* CaGaGe (#156): r2SCAN ρ(300 K) for 8 nm × 8 nm wire (r2SCAN, SOC-corrected where applicable) 102.4 micro-ohm cm, Drude relaxation time at 300 K (r2SCAN, with any spin-orbit correction) 3.5 fs, phonon-limited resistivity at 77 K from the Ziman formula (r2SCAN, including any spin-orbit correction) 17.98 micro-ohm cm, r²SCAN intraband plasma frequency with spin-orbit coupling correction, if any 4.14 eV, r2SCAN phonon-limited temperature coefficient of resistivity α at 300 K with any correction for spin-orbit coupling 0.343 % per K, ratio of the largest to the smallest principal resistivity 1.19
* CdGaSbS (#160): HSE06+D3 formation energy -0.45 eV atom⁻¹
* orthopyroxene LiScGe$_2$O$_6$: r2SCAN computed band gap 4.55 eV
* NaSmTe$_2$ (#166): HSE06 (remark: 4f levels left out) computed direct gap E$_g$^dir 2.86 eV
* TlLaTe$_2$ (#166): r2SCAN+rVV10 magnetic moment 0.00 μB per atom
* MgIn$_2$SnSb$_4$ (#121): HSEsol magnetic moment 0.00 μB per atom
* Ba$_2$ZnSi$_2$O$_7$ (#113): r2SCAN+U cell volume per atom 15.2 Å³ per atom [measured: Ba2ZnSi2O7 (C2/c): volume = 14.81 Å³/atom (293 K, diffraction)]
* Sc$_3$As$_2$S (#71), (010) surface plane: r2SCAN+rVV10 work function 3.41 eV